DFT results

At the DFT-HSE06 level, ordered ZrS<sub>0.5</sub>Se<sub>1.5</sub> (P3m1) shows a calculated widest DOS gap near the Fermi level E<sub>F</sub> of 0.944 eV and a calculated E<sub>LUMO</sub> − E<sub>HOMO</sub> of 0.944 eV.
At the MACE-MPA-0 (machine-learned potential) level, CdCN2 (C2/m) shows a volume per atom of 13.8 Å^3/atom. Measurements on CdCN2 (R-3m) find a volume of 13.10 Å³/atom (diffraction).
According to HSE06+D3(BJ), In substituting for Zn (next to 4 Se) in MgZn3S2Se2 (P3m1) (1 in 12) (remark: doubtful: a missing or small moment may come from starting with too little spin, or none) has a calculated widest DOS gap near the Fermi level E<sub>F</sub> of 2.194 eV, a calculated E<sub>LUMO</sub> − E<sub>HOMO</sub> of 0.000 eV, a net spin magnetic moment per cell of 0.000 μB and a max. atomic spin moment m<sub>s</sub> of 0.000 μB.
At the DFT-PBE level, WCu<sub>5</sub> (P6<sub>3</sub>22) shows a volume per atom of 12.8 Å^3/atom.
According to rev-vdW-DF2, Hf substituting for Sb in BiSbSeTe2 (R3m) (1 in 7) (remark: doubtful) has a substitution energy E<sub>sub</sub> of -1.79 eV.
According to rSCAN, a (111)-oriented surface of fluorite-type SrF<sub>2</sub> (13.5-Å-thick slab) has a VBM depth below vacuum of 8.15 eV. As measured, SrF2 (Fm-3m) has an ionisation energy of 10.96 eV (printed as work function, Fermi energy plus half the gap).
At the HSE06@PBE level, the (110) surface of CsRbGeF6 (F-43m) (6.4 Å film) shows a calculated band-gap energy of 8.24 eV.
According to DFT-PBE, C at the N position (next to 4 Al) in ordered In<sub>0.5</sub>Al<sub>0.5</sub>N (P3m1) (25% C substitution) (remark: doubtful) has a net spin magnetic moment per cell of 0.280 μB and a max. atomic spin moment m<sub>s</sub> of 0.123 μB.